r2SCAN+D3(BJ) gives substitutional vanadium on the Ti site in HfTiSe<sub>3</sub>Te (space group P2<sub>1</sub>/m) (1 in every 4 substituted) a cell parameter a of 6.417 Å, a unit-cell parameter b of 3.696 Å, a lattice parameter c of 12.46 Å, an average nearest-neighbor distance at the 6-coordinate dopant site of 2.576 Å and a ΔV/V (per-atom volumes) of -1.219 %. TASK predicts that Li<sub>2</sub>TaO<sub>3</sub> (space group C2/m) has a hole conductivity effective mass (directional harmonic mean) of 1.752 m_0. DFT-PBEsol gives spinel SnGe<sub>2</sub>N<sub>4</sub> a hole conductivity effective mass (directional harmonic mean) of 0.907 m_0, a VRH shear modulus G of 123.6 GPa, a Hill-averaged Young's modulus of 309.9 GPa, a c<sub>11</sub> of 299.9 GPa, a c<sub>12</sub> of 164.6 GPa and a c<sub>44</sub> of 184.8 GPa. r2SCAN+rVV10 gives the point defect V<sub>Ti</sub><sup>0</sup> in TiSi<sub>4</sub>C<sub>5</sub> (space group Imm2) (relative to the pure elements, supercell of 50 atoms) (remark: doubtful: it includes the strain energy of another functional's geometry) a formation enthalpy of 6.74 eV. DFT-r2SCAN predicts that MgO2 (space group Pa-3) has a cell parameter a of 4.826 Å. In the lab, MgO2 (Pa-3) shows a = 4.839 Å (nanostructure, powder XRD matched to a JCPDF card). DFT-r2SCAN gives V<sub>3</sub>Nb<sub>2</sub>Cr<sub>2</sub> (space group C2/m) a computed E<sub>g</sub> of 0.00 eV. DFT-HSE06 predicts that the (10-10) surface of Ru3CuAl2 (space group P-3m1) (10.9 Å film) has an average DOS within approximately ±0.2 eV of the Fermi level of 0.539 states/eV per atom. DFT-PBEsol predicts that the point defect Sb<sub>Bi</sub> in Pd<sub>3</sub>Bi<sub>2</sub>S<sub>2</sub> (space group I2<sub>1</sub>3) (1 in every 8 substituted) has a ΔE<sub>sub</sub> of 0.03 eV. AM05 predicts that the point defect V<sub>Al</sub><sup>0</sup> (site 7 of 7) in Al<sub>7</sub>As<sub>2</sub>Sb<sub>5</sub> (space group Cm) (relative to the pure elements, supercell of 42 atoms) (remark: doubtful: it includes the strain energy of another functional's geometry) has a formation enthalpy of 2.29 eV. N12 predicts that the (110) surface of AgCu2Zn3 (space group P4/mmm) (8.0 Å film) has a WF of 4.16 eV. DFT-PBEsol gives the (010) Pb<sub>4</sub>SnSe<sub>4</sub>Te surface (space group Cm) (4.3 Å slab) a CBM depth below vacuum of 3.38 eV. DFT-PBEsol predicts that the point defect I<sub>Se</sub> (5-fold site) in BaSe<sub>3</sub> (space group Cmcm) (1 in every 24 substituted) has a ΔE<sub>sub</sub> of -0.63 eV. DFT-HSE06 gives a (001) surface slab of La<sub>3</sub>Pt<sub>2</sub>Cu<sub>4</sub> (thickness ≈ 8 Å, indexed as {10-11} in the underlying hexagonal cell, Au substituted for the outermost Cu) an average DOS within approximately ±0.2 eV of the Fermi level of 0.374 states/eV per atom. mBEEF predicts that the (10-10) MgVN<sub>2</sub> surface (space group R-3m) (5.8 Å slab) has a WF of 4.18 eV. TPSS gives Y<sub>3</sub>AlN (space group Pm-3m) a R(589 nm) of 56.73 %, a refractive index at a wavelength of 589 nm of 3.303, an extinction coefficient at 589 nm of 3.467, a refractive index at a wavelength of 193 nm of 1.275 and an extinction coefficient at 193 nm of 1.564. DFT-r2SCAN gives the point defect B<sub>Si</sub> (site 2 of 5) in Sn<sub>2</sub>Si<sub>5</sub> (space group C2/m) (1 in every 30 substituted) a cell parameter a of 6.996 Å, a unit-cell parameter b of 4.040 Å, a lattice parameter c of 23.43 Å, an average nearest-neighbor distance at the 4-coordinate dopant site of 2.214 Å and a ΔV/V (per-atom volumes) of -2.047 %. DFT-r2SCAN predicts that the point defect W<sub>Ag</sub> (site 2 of 2) in Ag<sub>3</sub>AsS<sub>4</sub> (space group Pmn2<sub>1</sub>) (1 in every 12 substituted) has an average nearest-neighbor distance at the 4-coordinate dopant site of 2.207 Å and a ΔV/V (per-atom volumes) of 3.362 %. DFT-HSE06 gives the (110) La<sub>4</sub>YIn<sub>5</sub> surface (space group P4/mmm) (5.4 Å slab) a computed E<sub>g</sub> of 0.00 eV. DFT-HSE06 predicts that the (11-20) surface of Ca2LaAg2Ge2 (space group R-3m) (6.8 Å film) has a WF of 3.32 eV. DFT-r2SCAN predicts that the point defect Rh<sub>Co</sub> in ScHfRuCo (space group F-43m) (1 in every 8 substituted) (remark: doubtful: the cells may be in different spin or electronic states, so their differences needn't come from the stated change) has an average DOS within approximately ±0.4 eV of the Fermi level of 0.362 states/eV per atom and a net magnetic moment of the simulation cell (spin only) of 3.112 μ_B. SevenNet-l3i5 (machine-learned potential) predicts that V11Mo (space group Immm) has a mean atomic volume of 13.6 A^3/atom. DFT-r2SCAN gives the point defect V<sub>N</sub><sup>0</sup> (site 1 of 2) in YTaN<sub>2</sub>O (space group Pmc2<sub>1</sub>) (40 atoms per supercell) a largest host-atom relaxation distance of 0.396 Å. DFT-r2SCAN predicts that the (11-20) VGaO<sub>2</sub> surface (space group R-3m) (6.9 Å slab) has an average DOS within approximately ±0.2 eV of the Fermi level of 0.558 states/eV per atom. BEEF-vdW gives the point defect Cl<sub>Se</sub> (site 4 of 5) in Ga<sub>7</sub>AlTe<sub>3</sub>Se<sub>5</sub> (space group P3m1) (6.67% Cl doping) (remark: doubtful) a net magnetic moment of the simulation cell (spin only) of 0.362 μ_B and a highest spin magnetic moment among all atomic sites of 0.029 μ_B.